Calculated properties

## AgAuPd2In8 (P422)
PBE results
remark: doubtful: it includes the strain energy of another functional's geometry
formation energy: -0.20 eV per atom

## ordered Cd0.5Zn0.5Se (P3m1), at the lattice parameters of HgZnSe2
PBEsol results
computed band gap: 0.61 eV
measured: unstrained Cd0.5Zn0.5Se (alloy, F-43m): band gap = 2.1 eV (experimental value quoted from Adachi's 2009 compilation)

## L12 CoNi3
PBEsol results
formation energy: 0.01 eV per atom

## Li2Hf2MnF14 (C2/m)
PBE+U results
volume: 13.6 Å³ per atom

## CsBiF4 (R-3m), at 1.5 GPa
rev-vdW-DF2 results
computed smallest direct gap: 4.597 eV

## ZnSnO2 (P4mm)
r2SCAN+rVV10 results
electron effective mass: 0.52 electron masses

## Ge9Si (R3m)
GFN1-xTB (tight binding) results
volume: 24.1 Å³ per atom

## α-LiGaO2
MACE-MPA-0 (machine-learned potential) results
formation energy: -2.11 eV per atom

## HfTi3Si3Ge (Pm)
PBEsol results
density: 6.476 g/cm³
mean distance to the nearest neighbour: 2.501 Å
lattice constant a: 5.073 Å
lattice constant b: 3.631 Å
lattice constant c: 7.119 Å
β of the conventional cell: 110.5 °

## ordered W0.25Mo0.75S2 (Pmm2), ε_biax = -1.2% in the (010) plane
PBE+D3(BJ) results
volume: 17.0 Å³ per atom

## Sn3GeSi2N8 (Pm), ε_biax = +0.75% in the (010) plane
PBEsol results
energy relative to the unstrained cell: 1.378 meV/atom
mean in-plane stress, positive in tension: 2.345 GPa

## BaPbSn2O6 (P4/mmm), -0.8% biaxial strain in the (001) plane
PBE results
strain normal to the (001) plane: 0.529 %

## C (Ia-3), +1.2% biaxial strain in the (110) plane
r²SCAN results
electron effective mass: 0.40 electron masses
measured: unstrained C (diamond, Fd-3m): electron mass = 0.386 m_e (single crystal, conductivity, time-resolved cyclotron resonance)

## stannite Cu2ZnGeTe4, ε_biax = +1% in the (001) plane
r²SCAN results
lattice constant a: 6.086 Å
lattice constant c: 11.85 Å
density: 5.869 g/cm³
mean distance to the nearest neighbour: 2.587 Å
shortest distance from Zn to its first shell of neighbours: 2.678 Å
longest distance from Zn to its first shell of neighbours: 2.678 Å
measured: unstrained Cu2ZnGeTe4 (stannite, I-42m): density = 6.067 g/cm³ (300 K, X-ray); unstrained Cu2ZnGeTe4 (I-42m): a = 5.999, c = 11.918 Å (powder X-ray diffraction)

## Ba3Ti2SnO9 (Cmmm), [010]–[100] shear strain: +2.25%
rigid-ion Morse (force field) results
energy relative to the unstrained cell: 1.181 meV/atom
shear stress: 1.274 GPa

## ScNbB4 (P6/mmm)
PET-OMAD-S (machine-learned potential) results
volume: 9.3 Å³ per atom